| crystal | symmetry | case | theory | remark | result | lab value |
|---|---|---|---|---|---|---|
| Ba<sub>4</sub>Pd<sub>4</sub>TeSe<sub>3</sub> | No. 44 | - | r2SCAN meta-GGA | - | formation energy -1.4 eV atom⁻¹ | - |
| RhPSe | No. 198 | - | r2SCAN meta-GGA | - | frequency of the lowest Γ-point optical mode (negative values denote imaginary frequencies) 146.2 cm^-1 | - |
| Hg-Ag compound Hg<sub>4</sub>Ag<sub>3</sub> | No. 139 | - | PET-OMat-S (machine-learned potential) | - | formation energy 0.1 eV atom⁻¹ | Hg4Ag3 (phase not stated): formation enthalpy = -1.3 kJ/mol |
| cadmium mercury zinc sulfide (Cd<sub>2</sub>HgZnS<sub>4</sub>) | No. 25 | - | DFT (PBEsol) | - | computed minimum direct band gap 0.677 eV | - |
| POCl | P4/nmm | - | RS-DDH | - | computed bandgap 1.8 eV | - |
| InAlB2N4 | Pm | - | revPBE0 | - | computed minimum direct band gap 4.249 eV | - |
| calcium silver phosphide (CaAg<sub>4</sub>P<sub>2</sub>) | No. 65 | - | DFT-LDA | - | DOS within ~0.2 eV of E<sub>F</sub> 0.265 states/eV per atom | - |
| Ga<sub>2</sub>SiSe | No. 122 | (100) biaxial strain, ε = +0.5% | r2SCAN meta-GGA | - | ΔE vs. the undeformed cell 0.359 meV atom⁻¹; ⟨σ<sub>∥</sub>⟩ (tension positive) 0.493 GPa | - |
| Ta-W-Mo compound TaWMo<sub>2</sub> | No. 12 | - | SevenNet-0 (machine-learned potential) | - | G<sub>Hill</sub> 46.38 GPa; polycrystalline Young's modulus (Hill) 131.4 GPa; Poisson's ratio from the Hill-averaged bulk and shear moduli 0.416; polycrystalline longitudinal elastic wave velocity v<sub>l</sub> 4.809 km/s; polycrystalline transverse sound velocity 1.822 km/s; Debye temperature Θ<sub>D</sub> from the average sound velocity 241.6 K | - |
| wolframite InTaO<sub>4</sub> | - | - | PET-MAD-S 1.6 (machine-learned potential) | - | average volume per atom 12 Å³/atom | volume = 11.98 Å³/atom (diffraction) |
| magnesium vanadium oxide (Mg<sub>3</sub>V<sub>2</sub>O<sub>8</sub>) | No. 64 | (001) biaxial strain, ε = -0.5% | PET-MAD-S 1.6+D3(BJ) (machine-learned potential) | - | average volume per atom 11 Å³/atom | - |
| anti-K2NiF4-type Ca<sub>4</sub>P<sub>2</sub>O | - | - | LAK | - | computed minimum direct band gap 2.102 eV | - |
| Mo3Si2 | P4/mbm | - | DFT (PBEsol) | - | DOS within ~0.2 eV of E<sub>F</sub> 0.605 states/eV per atom | - |
| V-Au-Cu compound VAu<sub>3</sub>Cu<sub>2</sub> | No. 123 | cell parameters taken from VPd<sub>3</sub>Cu<sub>2</sub> | DFT (PBEsol) | - | mean nearest-neighbor separation 2.611 Å; avg. NN distance at the Au site (12 neighbors) 2.658 Å | - |
| Na<sub>2</sub>LaBiTe<sub>2</sub>S<sub>2</sub> | No. 10 | - | MS2 | - | formation energy -1.2 eV atom⁻¹ | - |
| ScInO2 | P63/mmc | - | DFT (PBEsol) | - | hole eff. mass (directional harmonic avg.) 0.361 m₀ | - |
| Fe-Rh-In compound FeRh<sub>2</sub>In | No. 166 | (0001) biaxial strain, ε = +2% | r2SCAN meta-GGA | not the ground state | net spin moment 0.0 Bohr magnetons per atom | - |
| wurtzite InSb | No. 186 | ε_[0001] = +0.75%, uniaxial | HSE06 hybrid DFT | - | average volume per atom 35 Å³/atom | unstrained InSb (F-43m): volume = 33.85 Å³/atom (diffraction) |
| molybdenum cobalt boride (MoCo<sub>2</sub>B<sub>2</sub>) | No. 139 | - | r²SCAN+rVV10 | - | formation energy -0.3 eV atom⁻¹ | - |
| Ba2SH2 | I4/mmm | - | r2SCAN meta-GGA | without LO-TO splitting | top zone-centre optical mode 900 cm^-1 | - |
| strontium vanadium oxide (SrV<sub>2</sub>O<sub>6</sub>) | No. 12 | - | r2SCAN meta-GGA | - | hole eff. mass (directional harmonic avg.) 1.627 m₀ | - |
| vanadium tantalum carbide (VTaC<sub>2</sub>) | No. 99 | - | DFT (PBEsol) | without LO-TO splitting | top zone-centre optical mode 758 cm^-1 | - |
| Hf<sub>2</sub>SiO | No. 194 | - | HSE06 hybrid DFT | - | DOS within ~0.2 eV of E<sub>F</sub> 0.251 states/eV per atom | - |
| TeO<sub>2</sub> | No. 135 | - | SCAN+rVV10 | - | formation energy -1.1 eV atom⁻¹ | TeO2 (P41212): formation enthalpy = -77.69 kcal/mol (298 K) |
| gallium aluminum phosphide (GaAlP<sub>2</sub>) | No. 25 | - | r2SCAN meta-GGA | without LO-TO splitting | top zone-centre optical mode 456 cm^-1 | - |
| Cd2SiGeP2Bi2 | C2 | - | r2SCAN meta-GGA | - | computed bandgap 0.0 eV | - |
| RbNaTeBr<sub>6</sub> | No. 149 | - | PET-MAD-S 1.6 (machine-learned potential) | - | average volume per atom 39 Å³/atom | - |
| B19 TiAu | No. 51 | -3% biaxial strain parallel to (100), zero out-of-plane strain | EAM (force field) | - | ΔE vs. the undeformed cell 30.12 meV atom⁻¹; ⟨σ<sub>∥</sub>⟩ (tension positive) -9.977 GPa | - |
| lithium magnesium tin sulfide (Li<sub>2</sub>MgSnS<sub>4</sub>) | No. 10 | - | HSE06 hybrid DFT | - | computed minimum direct band gap 1.802 eV; hole eff. mass (directional harmonic avg.) 0.739 m₀ | - |
| Ag<sub>2</sub>HgGeTe<sub>4</sub> | No. 121 | (100) biaxial strain, ε = +1.5% | optPBE-vdW | - | ΔE vs. the undeformed cell 1.495 meV atom⁻¹; ⟨σ<sub>∥</sub>⟩ (tension positive) 0.483 GPa | - |
| RbCu<sub>3</sub>SSe | No. 156 | - | r2SCAN meta-GGA | - | frequency of the lowest Γ-point optical mode (negative values denote imaginary frequencies) 67.72 cm^-1; average high-frequency dielectric constant 5.173; orientationally averaged refractive index in the long-wavelength limit 2.274 | - |
| scandium oxide (Sc<sub>2</sub>O) | No. 186 | - | BEEF-vdW | - | formation energy -1.9 eV atom⁻¹ | - |